Computed values

tetragonal CaMn4Al8 intermetallic (No. 139)
functional: HSE06
remark: not the ground state; doubtful
density of states within about 0.4 eV of the Fermi level: 0.383 states/eV per atom

tetragonal Ag2HgBr4 (silver mercury bromide) (No. 121)
functional: LDA
hole mass (harmonic mean over directions): 0.612 m_e

tetragonal Pd2TiSiGe (No. 107)
functional: r2SCAN
density: 7.588 g/cm³
mean distance to the nearest neighbour: 2.459 Å
mean distance from Pd to its 8 nearest neighbours: 2.593 Å

RbAgInCl6 (C2)
functional: LDA
density of states within about 0.2 eV of the Fermi level: 0.604 states/eV per atom

trigonal LaAl2Si2 (lanthanum aluminum silicide) (No. 164), V_La^{0} center, 45-atom supercell, elemental reference states
functional: PBEsol
remark: doubtful
formation energy: 3.57 eV

monoclinic Al2K2O3F2 (No. 12), S_O center (4-fold site), sublattice concentration 1/12
functional: PBEsol
substitution energy: 3.06 eV

Ti2PtGe2 (P4/mbm)
functional: PET-MAD-S 1.6 (machine-learned potential)
shear modulus (Hill average): 67.36 GPa
Young's modulus (Hill average): 174.3 GPa
elastic constant C11: 243.9 GPa
elastic constant C12: 117.3 GPa
elastic constant C13: 106.8 GPa
elastic constant C33: 157.1 GPa

hexagonal Fe3GeTe2 (No. 194)
functional: HSE06+D3(BJ)
magnetic moment: 1.33 μB/atom
measured: saturation moment per atom 0.7391 μB (2 K, vibrating-sample magnetometry)

rhombohedral Cd3Mg2S3Te2(11-20) (No. 160), film 8.5 angstroms in thickness
functional: SCAN+rVV10
remark: doubtful: it includes the strain energy of another functional's geometry
surface energy: 0.41 J/m2

Ag2CdSiSeTe3 (Cm), neutral Si vacancy, 32-atom cell, from the pure elements
functional: r2SCAN
formation energy: 2.63 eV

tetragonal Nb14VSn intermetallic (No. 123), Ta_Nb center (site 3 of 5), sublattice concentration 1/28
functional: PBEsol
substitution energy: 0.04 eV

RhCo2Ni2Al5 (P4/mmm), (110) surface, 4.0 Å film
functional: r2SCAN
surface energy: 2.02 J/m2

cubic HfZrTa4 intermetallic (No. 216), Hf_Zr^{0} center, periodic cell with 24 atoms
functional: r2SCAN
density of states within about 0.4 eV of the Fermi level: 1.861 states/eV per atom

tetragonal Mg2PtSn intermetallic (No. 123)
functional: WC
mean Fermi velocity: 7.410 10⁵ m/s

SrHfPt (P4/nmm), (100) surface, 4.7 Å film
functional: MS0
density of states within about 0.2 eV of the Fermi level: 0.815 states/eV per atom

orthorhombic CsAuTe (cesium gold telluride) (No. 51), (001) face, film 7.3 angstroms in thickness
functional: PBEsol+D3(BJ)
electron affinity: 1.64 eV

ZnAl2O4 spinel (Fd-3m), Rh substituting for Al, 1 in 8
functional: rSCAN
calculated widest gap near the Fermi level: 2.641 eV
calculated gap between filled and empty levels: 2.641 eV

AuSn4 intermetallic, (010)-oriented film, slab thickness of about 12 Å
functional: SOGGA
remark: doubtful
density of states within about 0.2 eV of the Fermi level: 0.513 states/eV per atom

orthorhombic IrRh intermetallic (No. 59), (110) face, film 8.8 angstroms in thickness
functional: r2SCAN
mean distance to the nearest neighbour: 2.658 Å
distance between the film's outermost nuclei: 6.568 Å
shortest distance between two atoms: 2.642 Å

Ba3Sr3S2Te2Se2 (P2/m)
functional: SevenNet-0 (machine-learned potential)
shear modulus (Hill average): 19.24 GPa
Young's modulus (Hill average): 49.14 GPa
highest zone-centre vibration of the computed cell: 217.0 cm⁻¹
energy of mixing from Ba3STeSe and Sr3STeSe in the P2/m structure: 29.73 meV/atom
Poisson's ratio (Hill average): 0.277
longitudinal speed of sound in a polycrystal: 3.730 km/s

Ag5Sn intermetallic, (010)-oriented film, ~9 Å thick ({110} of the parent cubic lattice), outermost Ag replaced by Cu
functional: HSE06
remark: doubtful
work function: 4.16 eV

SrPd2Sb (Pnma), (100) surface, 11.6 Å film
functional: r2SCAN+SOC
remark: doubtful: it includes the strain energy of another functional's geometry
surface energy: 0.99 J/m2

tetragonal VFe4Pt5 intermetallic (No. 123)
functional: HISS
magnetic moment: 1.40 μB/atom

trigonal Ta4W5 intermetallic (No. 164), (10-10) face, film 11.7 angstroms in thickness
functional: r2SCAN
density of states within about 0.2 eV of the Fermi level: 0.791 states/eV per atom